According to rVV10, Sn$_2$Pb$_2$Se$_3$Te$_3$ [Cm, monoclinic] has a volume of 31 A^3/atom.
According to PBE+D3(BJ), AlB$_5$N$_5$P [Cm, monoclinic] has a volume of 12 A^3/atom.
At the PBEsol+D3(BJ) level, B$_3$PAs$_2$ [Imm2, orthorhombic] (under biaxial strain of +0.8% in the (100) plane) shows a volume of 13 A^3/atom.
According to MACE-MPA-0 (machine-learned potential), Al$_4$HgMgO$_8$ [F$\bar{4}$3m, cubic] has a volume of 11 A^3/atom.
According to PET-OMat-S (machine-learned potential), VMo3N4 [P-3m1] (+1% biaxial strain in the (0001) plane) has a volume of 10 A^3/atom.
At the PET-OMat-S (machine-learned potential) level, Sn$_6$SSe$_2$Te$_3$ [C2/m, monoclinic] shows a volume of 30 A^3/atom.
According to r2SCAN+rVV10, WVSi4 [P4/mmm] has a volume of 13 A^3/atom.
According to DFT (PBE), ordered Si$_{0.5}$Ge$_{2.5}$P$_4$ [Pm, monoclinic] has a volume of 23 A^3/atom.
At the MACE-MPA-0 (machine-learned potential) level, PbCO$_4$ [P4/nbm, tetragonal] shows a volume of 12 A^3/atom.
At the DFT-LDA level, NbBiLi$_2$O$_6$ [R3, rhombohedral] shows a volume of 11 A^3/atom.
At the r2SCAN+D3(BJ) level, WTiS2Se2 [P3m1] shows a volume of 20 A^3/atom.
At the DFT (PBEsol) level, Ca3Cu2O4Cl2 [I4/mmm] (+1.2% uniaxial strain along [001]) shows a volume of 14 A^3/atom.
At the DFT (PBE) level, ordered PbSe$_{0.25}$Te$_{0.75}$ [R$\bar{3}$m, rhombohedral] (+1.5% axial strain in the [11$\bar{2}$0] direction) shows a volume of 34 A^3/atom.
At the DFT (PBEsol) level, hcp Cd (remark: doubtful: the k-mesh, or the interpolation on it, may be too coarse) shows a volume of 21 A^3/atom. As measured, it has a volume of 21.59 Å³/atom (diffraction).
According to MACE-MPA-0 (machine-learned potential), TaMnP$_2$ [P$\bar{3}$m1, trigonal] has a volume of 14 A^3/atom.
At the MACE-MPA-0+D3(BJ) (machine-learned potential) level, Ag$_2$S [Cmcm, orthorhombic] (P21/c symmetry prior to optimization) (remark: doubtful: it relaxed to a cell whose proportions differ from the given one's by over 8%) shows a volume of 19 A^3/atom. In the lab, Ag2S (P21/c) shows a volume of 18.95 Å³/atom (diffraction).
According to PET-OMAD-S (machine-learned potential), Bi$_2$SnTe$_4$ [I$\bar{4}$m2, tetragonal] (under an applied pressure of 3 GPa) has a volume of 32 A^3/atom.
According to SevenNet-l3i5 (machine-learned potential), Co$_9$TiTa$_2$ [P$\bar{3}$m1, trigonal] (+2.4% axial strain in the [0001] direction) has a volume of 12 A^3/atom.
According to DFT (PBE), Ge$_2$Sc$_2$S$_2$Te$_3$ [Cm, monoclinic] has a volume of 27 A^3/atom.
At the PET-MAD-S 1.6 (machine-learned potential) level, ordered KAl$_{1.5}$Ga$_{1.5}$ [R3m, rhombohedral] shows a volume of 24 A^3/atom.
At the PET-OMat-S (machine-learned potential) level, In2PAs [P-4m2] shows a volume of 28 A^3/atom.
At the GFN1-xTB (tight binding) level, Si [I-43m] shows a volume of 24 A^3/atom. As measured, Si (Fd-3m) has a volume of 20.02 Å³/atom (298 K, diffraction).
According to MEAM (force field), L10 PdFe [P4/mmm, tetragonal] has a volume of 14 A^3/atom.
At the PET-OMAD-S+D3(BJ) (machine-learned potential) level, MoSTe [P$\bar{3}$m1, trigonal] (under biaxial strain of +3% in the (0001) plane) shows a volume of 20 A^3/atom.
At the DFT (PBEsol) level, TiCe$_3$O$_8$ [C2/m, monoclinic] shows a volume of 12 A^3/atom.
At the optB88-vdW level, ordered YMg$_{1.5}$Cd$_{2.5}$ [Amm2, orthorhombic] shows a volume of 24 A^3/atom.
At the PET-MAD-S 1.6 (machine-learned potential) level, ZrHfCN [R3m, rhombohedral] shows a volume of 12 A^3/atom.
At the SevenNet-0+D3(BJ) (machine-learned potential) level, wurtzite LiBr shows a volume of 24 A^3/atom. Experiment gives LiBr (Fm-3m) a volume of 20.81 Å³/atom (diffraction).
According to DFT (PBEsol), rock salt InN [Fm$\bar{3}$m, cubic] has a volume of 13 A^3/atom. In the lab, InN (P63mc) shows a volume of 15.39 Å³/atom (diffraction).
According to MACE-MPA-0 (machine-learned potential), Hf2CSi [Pmmn] (at 3 GPa) has a volume of 15 A^3/atom.
According to rVV10, HgPbSe$_2$ [P$\bar{6}$m2, hexagonal] has a volume of 37 A^3/atom.
At the PET-OMat-S+D3(BJ) (machine-learned potential) level, Nb$_2$ZnCdS$_7$ [C2, monoclinic] (under biaxial strain of +0.75% in the (001) plane) shows a volume of 24 A^3/atom.